Simulation summary

| formula | symmetry | expt. | method | G_iso [GPa] | effective isotropic Young modulus Y [GPa] | isotropic Poisson ratio ν | elastic stiffness c11 [GPa] | elastic stiffness c12 [GPa] | elastic stiffness c13 [GPa] |
|---|---|---|---|---|---|---|---|---|---|
| Re2C | P6_3/mmc, No. 194 | - | r²SCAN0 | 315 | 771 | 0.224 | 841 | 258 | 228 |
| cubic Laves phase V2Hf | - | Poisson's ratio 0.37 (300 K, ultrasonic), C11 128 GPa (Laves C15, 200 K), C12 102 GPa (Laves C15, 200 K) | optB88-vdW | 2.99 | 8.91 | 0.490 | 156 | 147 | 147 |
| CsCl-type LaAg | Pm-3m | C11 60.3 GPa (270 K, elastic constant measurement), C12 43.2 GPa (270 K, elastic constant measurement) | revTPSS | 14.9 | 41.0 | 0.379 | 65.4 | 51.9 | 51.9 |
| 2H-AlN | - | shear modulus 131 GPa (ceramic, average over several tests, plate impact tests), Young's modulus 310 GPa (hexagonal), Poisson's ratio 0.24 (ceramic), C11 410 GPa, C12 148.5 GPa (single crystal, 300 K), C13 100 GPa (wurtzite, 300 K) | HSE06 | 131 | 326 | 0.244 | 408 | 141 | 110 |